Calculated properties

Calculations on Sr2FeTaO6 (P4/mmm) (+3% biaxial strain in the (001) plane) with v2-sregTM yield a D(E) averaged from about 0.2 eV below to about 0.2 eV above E_F of 0.207 states/eV per atom, a DOS spin polarization near E_F of -43.27 % and a maximum atom-resolved spin moment of 3.796 μ_B.

With RS-DDH, we obtain for beta-tellurium dioxide (Pbca) (ε_biax = -4.5% in the (001) plane) a calculated lowest direct bandgap of 3.663 eV. In the lab, unstrained TeO2 (Pbca) shows an optical gap of 3.7 eV (optical absorption).

With hybrid DFT (HSE06), we obtain for GeWSSe3 (Pm) (lattice fixed to that of SnWSSe3) a D(E) averaged from about 0.2 eV below to about 0.2 eV above E_F of 0.178 states/eV per atom.

With SevenNet-l3i5 (machine-learned potential), we obtain for WNb6 (I4/mmm) a volume per atom of 18 Å³/atom.

Calculations on MoPt2 (Immm) (under an applied pressure of 8 GPa) with rev-vdW-DF2 yield a volume per atom of 15 Å³/atom. Experimentally, MoPt2 (Immm) at ambient pressure has a volume of 14.77 Å³/atom (diffraction).

With hybrid DFT (HSE06), we obtain for CaZnPH (R-3m) a calculated bandgap of 1.5 eV.

Calculations on SrHfSe3 (Amm2) with DFT (r2SCAN) yield a strong optical absorption onset E_onset at 10 μm⁻¹ of 1.786 eV, a R(589 nm) of 33.63 %, a refractive index at 589 nm of 3.571, an optical extinction coefficient at a wavelength of 589 nm of 0.792, a refractive index at 193 nm of 2.199 and an optical extinction coefficient at a wavelength of 193 nm of 1.421.

Calculations on Cr3As2O8 (P-1) (lattice fixed to that of Cu3As2O8) with GW (G0W0 from HSE06) yield a calculated bandgap of 3.8 eV.

With PET-MAD-S 1.6+D3(BJ) (machine-learned potential), we obtain for SnZnS2 (P3m1) a heat of formation of -0.7 eV/atom.

Calculations on Mg3Sc2Co2 (C2/m) (uniaxial strain ∥ [001]: -1.6%) with DFT (PBEsol) yield a D(E) averaged from about 0.2 eV below to about 0.2 eV above E_F of 0.702 states/eV per atom, an energy difference ΔE with respect to the unstrained lattice of 0.627 meV per atom and a uniaxial stress σ (positive in tension) of -0.772 GPa.

With mBEEF, we obtain for HfZr3CN2 (Imm2) (remark: doubtful: it includes the strain energy of another functional's geometry) a heat of formation of -1.4 eV/atom.

With DFT (PBEsol), we obtain for LaCo3CuC (P6/mmm) a heat of formation of -0.2 eV/atom.

Calculations on RhPd8 (I4/mmm) with DFT (r2SCAN) yield a cell parameter a of 8.278 Å, a c-axis lattice parameter of 3.899 Å, a calculated density of 11.86 g/cm3, a ⟨d_NN⟩ of 2.743 Å, a minimum distance from Pd to its nearest neighbors of 2.738 Å and a first-shell Pd bond distance (max.) of 2.785 Å.

Calculations on CoPd3 (Pmmn) with EAM (force field) yield a volume per atom of 14 Å³/atom.

Calculations on PdGeSe4 (P2/m) with HSE06+D3(BJ) (remark: doubtful) yield a calculated bandgap of 0.3 eV.

Calculations on Pb4GeSe3Te2 (R-3m) with DFT (r2SCAN) (remark: doubtful) yield a hole effective mass (harmonic mean over directions) of 0.114 m_e.